compound & symmetry & observed & functional & theoretical energy band gap [eV] \\
\hline
TlInSe$_{2}$ & P6$_{3}$/mmc & TlInSe2 (I4/mcm): band gap 1.1 eV & DFT-HSE06 & 0.4 \\
Cd$_{2}$(AsO$_{4}$)F & C2/c & - & DFT-HSE06 & 3.7 \\
Na2Ti2As2O & I4/mmm & - & r2SCAN+rVV10 & 0.2 \\
RhSbTe & Pmn2$_{1}$ & - & DFT-HSE06 & 0.0 \\
KVO$_{3}$ & Pbcm & band gap 3.1 eV (powder, 295 K, diffuse reflectance) & DFT-HSE06 & 4.6 \\
BaHg(SCN)$_{4}$ & I$\bar{4}$ & - & DFT-HSE06 & 3.3 \\
MgSnS$_{2}$ & I4$_{1}$/amd & - & r2SCAN+rVV10 & 0.4 \\
InAlSe$_{2}$S & R3m & - & DFT-r2SCAN & 1.2 \\